awaruite (Ni3Fe), +4.5% biaxial strain in (111), no Poisson relaxation / PBEsol+SOC / density of states N(E) averaged over approximately EF ± 0.2 eV: 0.802 states/eV per atom / largest local magnetic moment (spin contribution): 2.962 Bohr magnetons / magnitude of the largest atomic orbital magnetic moment: 0.062 Bohr magnetons; vs lab value: unstrained Ni3Fe (Pm-3m): ordered moment 2.97 μB (for Fe, neutron diffraction)